Computed values

formula & space group & case & measured & functional & volume [Å³ per atom] \\
\hline
MnVBO$_4$ & Pnma & - & - & HSE & 9.4 \\
Pb$_2$MnO$_4$ & P-42$_1$c & - & volume = 14.98 Å³/atom (diffraction) & r²SCAN+U & 15.3 \\
SrCrC$_2$ & P6$_3$/mmc & - & - & GGA-PBEsol & 12.7 \\
CuNiFeKrS$_4$ & P-1 & - & - & r²SCAN+rVV10 & 20.1 \\
K3MnGa2O6(OH)4 & Cm & - & - & r²SCAN & 14.8 \\
RbKLiAlF$_6$ & Pnma & - & - & r²SCAN & 12.6 \\
RhZrSbSe$_5$ & C2/m & - & - & r²SCAN+rVV10 & 24.1 \\
Cu$_2$ZnGe$_2$ & P-3m1 & - & - & r²SCAN & 16.5 \\
CuSc$_2$Te$_2$F$_4$ & P4mm & - & - & r²SCAN+rVV10 & 20.1 \\
Ni$_2$InSb$_3$ & C222$_1$ & - & - & r²SCAN+rVV10 & 19.9 \\
WSb$_2$Se$_5$ & P3 & - & - & r²SCAN+rVV10 & 25.3 \\
KCN & P1 & - & - & r²SCAN & 18.3 \\
ScZn2Ga & P3 & - & - & r²SCAN & 16.9 \\
TiIn$_2$Sn & P-62m & - & - & r²SCAN & 22.5 \\
BaHfAg4 & Pmma & - & - & r²SCAN & 24.7 \\
FeB-type YPt & Pnma & - & - & r²SCAN & 22.1 \\
Ca$_2$LaTi$_2$N$_5$ & I4/mmm & - & - & r²SCAN & 14.5 \\
Ti$_2$MnNiGeSi & Pmn2$_1$ & - & - & r²SCAN+rVV10 & 13.8 \\
Zn$_3$In$_2$N$_4$ & R-3m & - & - & r²SCAN & 14.3 \\
Au$_7$Mo$_2$Te$_4$ & P-3 & no spin & - & r²SCAN+rVV10 & 21.5 \\
CsMn$_4$SbS$_3$ & Cmcm & - & - & HSE & 32.6 \\
Ti2Fe2Co2SnGe & P-4m2 & - & - & r²SCAN & 13.1 \\
AlHfVO6 & P21/c & - & - & r²SCAN & 9.7 \\
LaPtSi & I41md & - & - & r²SCAN+rVV10 & 22.0 \\